{"compound": "In2AlN3", "space_group": "P-3m1", "system": "+1.6% biaxial strain in the (0001) plane", "method": "PBEsol", "volume per atom [Å^3/atom]": 11}
{"compound": "AuSn", "space_group": "P6/mmm", "measured": "AuSn (P63/mmc): volume 22.35 Å³/atom (diffraction)", "method": "MACE-MPA-0 (machine-learned potential)", "remark": "doubtful: it relaxed to a cell whose proportions differ from the given one's by over 8%", "volume per atom [Å^3/atom]": 25}